DFT results

DFT-HSE06 run on Ca1 Ir2 P2 (space group P3₂21, no. 154) finished: calculated band gap = 0.75 eV
r²SCAN+rVV10 run on Hg2GeSiAs4 (space group I-4), (116) surface finished: surface energy = 0.70 J/m2
Ziman's formula (on r²SCAN's electron-phonon coupling, with PBEsol's spin-orbit correction) run on Cu1 Ga2 Te4 (space group I4̄2m, no. 121) finished: rise of the phonon-limited resistivity with temperature at 300 K in r2SCAN, with any correction for spin-orbit coupling = 0.344 % per K
r²SCANh run on N1 S1 Y2 (space group R3̄m, no. 166) finished: density = 5.26 g/cm³, energy above competing phases = 10 meV/atom
r²SCAN+U run on As1 Cu1 F1 O4 Ra1 (space group P2₁2₁2₁, no. 19) finished: free path beyond which half of the heat is carried at 300 K by the Boltzmann equation in r2SCAN+U = 26.6 nm, share of the heat-carrying phonons' scattering that is by four-phonon collisions at 300 K by the Boltzmann equation in r2SCAN+U = 11.4 %
DFT-HSE06 run on O8 Sr1 Th1 V2 (space group I4̄m2, no. 119) finished: volume = 14.8 Å³/atom
r²SCAN, from the optical spectrum run on N4 Sc3 Ti1 (space group Cmmm, no. 65) finished: plasma energy of the free electrons = 4.69 eV
DFT-r2SCAN run on Al2 O6 Se1 (space group Pnnm, no. 58) finished: lattice thermal conductivity in its best direction at 300 K by the Boltzmann equation in r2SCAN = 30.23 W/(m K)
r²SCAN+rVV10 run on Ba2 Bi1 Sb2 (space group Immm, no. 71) finished: formation energy = -1.02 eV/atom
G0W0 from r²SCAN run on Ga2SbP (space group I-42d) finished: electrons' onset of fast impact ionisation by G0W0 = 4.73 eV, calculated band gap by G0W0, as the ionisation rates use it = 1.72 eV, holes' onset of fast impact ionisation by G0W0 = 4.7 eV, lifetime of electrons 15 eV above the conduction bottom by G0W0 = 0.49 fs
r²SCAN+U run on MgTi2O5 (space group C2/c) finished: volume = 10.6 Å³/atom; vs experiment: MgTi2O5 (Cmcm): volume 11.37 Å³/atom (diffraction)
DFT-r2SCAN run on Cu5 Si1 (space group P6̄2m, no. 189) finished: net magnetic moment = 0.00 μB/atom
DFT-PBEsol run on O7 Sc5 (space group C2/m, no. 12) finished: formation energy = -3.51 eV/atom
DFT-r2SCAN run on La6 Pd1 Rh3 (space group P2₁/m, no. 11) finished: net magnetic moment = 0.00 μB/atom
DFT-r2SCAN run on K1 Sb1 (space group P2₁/c, no. 14) finished: volume = 38.6 Å³/atom; vs experiment: volume 37.39 Å³/atom (diffraction)
AMSET without the carriers' screening of phonons (r²SCAN's bands fitted to HSE06's, with spin-orbit coupling) run on CuAlTe2 (space group I-42d) finished: share of polar phonons in the pure crystal's scattering of holes at 600 K = 94 %, ratio of the best axis's peak power factor with holes at 600 K by AMSET to the worst axis's at that doping = 1.1, peak power factor with holes at 600 K by AMSET along the best axis = 24.1 μW/(cm K²), conductivity with 10¹⁹ holes per cm³ at 600 K by AMSET = 68 S/cm, mobility with 10¹⁹ holes per cm³ at 600 K by AMSET = 43 cm²/(V s)
DFT-r2SCAN run on Ti2GaC MAX phase (space group P63/mmc) finished: phonon-limited resistivity at 300 K along the best direction = 10.80 μΩ cm
harmonic phonons (r²SCAN+U, with PBEsol+U's Born charges) run on Ni4 O8 Sr1 (space group R3̄m, no. 166) finished: lowest optical phonon at Γ (negative if imaginary) by r2SCAN+U = 93 cm⁻¹, highest phonon at Γ without the LO shift by r2SCAN+U = 653 cm⁻¹, lowest phonon among the waves that double the cell (negative if imaginary) by r2SCAN+U = 46 cm⁻¹, most imaginary phonon (negative, or 0 if there is none) by r2SCAN+U = 0 cm⁻¹, top of the phonon spectrum by r2SCAN+U = 672 cm⁻¹, mean phonon frequency by r2SCAN+U = 417 cm⁻¹
DFT-r2SCAN run on K1 O7 V3 (space group Pmmn, no. 59) (remark: the magnetic order is undecided) finished: largest atomic moment = 0.62 μB, magnetisation = 0.15 T, lead of parallel spins over the best other order = -1 meV per magnetic atom
DFT-r2SCAN run on Cd1 Mg2 O4 Zn1 (space group I4̄2m, no. 121) finished: shear modulus = 38 GPa, Young's modulus = 102 GPa
first-order quasi-harmonic phonons in HSE06 (with r²SCAN's k-mesh correction) run on A15 Nb₃Rh finished: volume at 300 K with vibrations by HSE06 = 16.93 Å³ per atom, share of the positive part of the expansion at 300 K that modes with a negative Grüneisen parameter cancel, by HSE06 = 0.00 %; vs experiment: volume 16.73 Å³/atom (diffraction)
a device simulation on DFT inputs run on Ag3 Na1 O2 (space group Ibam, no. 72), wavelength: 355, thickness: 2000, diameter: 50, bias: 3, gap: HSE06, bands: semilocal, hole mobility: 1 (remark: with an input set by hand) finished: mobility of holes in the photodiode = 1.0 cm²/(V s)
r²SCAN+U run on Ca1 O12 Ti4 Zn3 (space group Im3̄, no. 204) finished: bulk modulus = 220 GPa
the Boltzmann equation for a metal (on r²SCAN's electron-phonon coupling, with PBEsol's spin-orbit correction) run on Al1 V4 W3 (space group Im3̄m, no. 229), spin-orbit: if heavy finished: phonon-limited resistivity at 300 K = 10.22 μΩ cm, phonon-limited resistivity at 300 K along the best direction in r2SCAN, with any correction for spin-orbit coupling = 10.22 μΩ cm, ratio of the highest to the lowest resistivity by direction in r2SCAN, with any correction for spin-orbit coupling = 1.00, mean free path of electrons at 300 K in r2SCAN, with any correction for spin-orbit coupling = 16.6 nm, Drude lifetime of the electrons at 300 K in r2SCAN, with any correction for spin-orbit coupling = 25.5 fs, resistivity at 300 K of a square wire 8 nm wide in r2SCAN, with any correction for spin-orbit coupling = 28.2 μΩ cm